With DFT (r2SCAN), we obtain for CuGeIn2O6 (C2/m, no. 12) a volume of 13.0 Å³ per atom.

Calculations on Ag6BrF23K6 (Cm, no. 8) with DFT (r2SCAN) yield a volume of 17.1 Å³ per atom.

Calculations on Fe2Nb4O13 (C2/m, no. 12) with r²SCAN+U+rVV10 yield a volume of 13.2 Å³ per atom.

Calculations on Ba2Mn3ZnGe4 (P4/nmm) with DFT (r2SCAN) yield a volume of 21.9 Å³ per atom.

With DFT (r2SCAN), we obtain for MgBeSiO4 (Pc) a volume of 10.4 Å³ per atom.

Calculations on TcZn4Zr (F-43m, no. 216) with DFT (r2SCAN) yield a volume of 14.6 Å³ per atom.

With DFT (r2SCAN), we obtain for Zr(HPO4)F2 (P2) a volume of 11.9 Å³ per atom.

Calculations on Al2CaHfO6 (Pnnm, no. 58) with DFT (r2SCAN) yield a volume of 11.1 Å³ per atom.

With r²SCAN+rVV10, we obtain for AlO4P (Pna21, no. 33) a volume of 16.4 Å³ per atom. In the lab, AlO4P (P3121) shows a volume of 12.89 Å³/atom (diffraction).

With r²SCAN+U+rVV10, we obtain for MnO7RuS (P-1, no. 2) a volume of 11.6 Å³ per atom.

With DFT (r2SCAN), we obtain for Al2Be3C3 (P3m1, no. 156) a volume of 8.8 Å³ per atom.

Calculations on CEuNi3Sm4 (Pmmn, no. 59) with DFT (r2SCAN) yield a volume of 22.6 Å³ per atom.

With r²SCAN+rVV10, we obtain for SbSc2Te3 (Cm, no. 8) a volume of 29.9 Å³ per atom.

Calculations on Sb4As2Te3 (R-3m) with r²SCAN+D4 yield a volume of 30.1 Å³ per atom.

With DFT (r2SCAN), we obtain for GeMnRh (P63/mmc, no. 194) a volume of 14.4 Å³ per atom. Experiment gives GeMnRh (Ima2) a volume of 14.71 Å³/atom (diffraction).

Calculations on Bi2O3 (P3, no. 143) (no spin) with DFT (r2SCAN) yield a volume of 20.2 Å³ per atom. When Bi2O3 (P-421c) is measured, the volume is 16.88 Å³/atom (diffraction).

With r²SCAN+rVV10, we obtain for Ge5Te3 (P-3m1, no. 164) a volume of 26.9 Å³ per atom.

Calculations on TiVWB3 (Pmn21) with DFT (r2SCAN) yield a volume of 9.9 Å³ per atom.

Calculations on Ge3As4 (P-43m) with r²SCAN+rVV10 yield a volume of 23.0 Å³ per atom.

Calculations on Mn4NiCu4 (I4/mmm) with DFT (r2SCAN) yield a volume of 12.7 Å³ per atom.

With DFT (r2SCAN), we obtain for Ba2CuInS4 (P21/m, no. 11) a volume of 27.2 Å³ per atom.

With r²SCAN+rVV10, we obtain for Nb3Mn2FeSi3 (Amm2) a volume of 14.1 Å³ per atom.

Calculations on LuVBi2 (P-3m1) with r²SCAN+rVV10 yield a volume of 26.8 Å³ per atom.

Calculations on Hf2O6Pd (Pca21, no. 29) with DFT (r2SCAN) yield a volume of 11.1 Å³ per atom.

With DFT (r2SCAN), we obtain for Ge3O5 (Pbca, no. 61) a volume of 11.0 Å³ per atom.

Calculations on GeLa2Te4 (P-4m2, no. 115) (no spin) with r²SCAN+rVV10 yield a volume of 32.0 Å³ per atom.

With r²SCAN+U, we obtain for CrO5V (P4/n, no. 85) a volume of 12.2 Å³ per atom.

Calculations on La2MoO6 (I-42m, no. 121) with SCAN yield a volume of 16.4 Å³ per atom. As measured, it has a volume of 14.85 Å³/atom (diffraction).

With r²SCAN+U+rVV10, we obtain for Cu3O4Pd (Cmmm, no. 65) a volume of 11.1 Å³ per atom.

With DFT (r2SCAN), we obtain for La2BN3 (Pmmn) a volume of 16.6 Å³ per atom.

Calculations on AsCoNa (P4/nmm, no. 129) with DFT (r2SCAN) yield a volume of 17.4 Å³ per atom.

Calculations on SrMnN (Cmcm) with DFT (r2SCAN) yield a volume of 20.9 Å³ per atom.